- CoNiCuAl₃(010) [Amm2], 8.2 Å thick layer: PBEsol work function 4.74 eV
- ZrTiO4 [Pmc21]: PBEsol G_VRH 22.62 GPa, VRH Young's modulus 57.64 GPa, Hill-averaged Poisson ratio 0.274, polycrystalline longitudinal sound velocity 4.880 km s⁻¹, shear sound speed (polycrystalline) 2.721 km s⁻¹, Debye temperature derived from elastic moduli 341.7 K [expt.: ZrTiO4 (alloy, Pbcn): Young's modulus 161 GPa (impulse excitation on ceramics of several porosities)]
- AlInGa₂O₆ [R3]: PBE cell volume per atom 10.4 Å3/atom
- ZrNb₃C₄ [R3̄m]: PBE near-Fermi-level density of states (DOS, window half-width ≈ 0.4 eV) 0.342 states/eV per atom
- PdSeS [P2₁3]: SevenNet-0 (machine-learned potential) (remark: doubtful: the cell and its end members may not have kept one structure) mixing enthalpy with respect to Pa3̄ PdSe₂ and Pa3̄ PdS₂ 4.523 meV per atom
- ordered Ba₀.₅Ca₀.₅F₂(112̄0) [R3̄m], 6.2 Å thick layer: PBEsol average distance from each atom to its closest neighbor 2.360 Å, film thickness measured between the outermost atomic centers 4.286 Å, smallest interatomic separation 2.246 Å
- δ-tungsten mononitride: PET-OMAD-S (machine-learned potential) formation energy -0.30 eV per atom [expt.: formation enthalpy -24.5 kJ/mol (δ, WC-type, 298 K)]
- defect chalcopyrite zinc indium selenide, neutral In vacancy defect (site 2 of 2), 35-atom simulation cell, -1% equibiaxial strain parallel to (001): r2SCAN net magnetic moment of the simulation cell (spin only) 1 Bohr magnetons, maximum local spin moment 0.131 Bohr magnetons
- Ge₅SiAsP₅, neutral As antisite on the P site (site 3 of 5) in a sheet, vs. pure elements, 36 atoms/cell: MACE-MPA-0 (machine-learned potential) defect formation energy -0.02 eV
- Pt3TeSe5 [P31m], Ag substituting for Pt, 1 in 9: r2SCAN near-Fermi-level density of states (DOS, window half-width ≈ 0.4 eV) 0.298 states/eV per atom
- ordered In₀.₄Ga₀.₆As [Imm2]: MACE-MPA-0 (machine-learned potential) incompressibility 56 GPa
- A-type scandia: r2SCAN calculated band gap E_g 3.93 eV [expt.: Sc2O3 (Ia-3): band gap 6.0 eV (approximate)]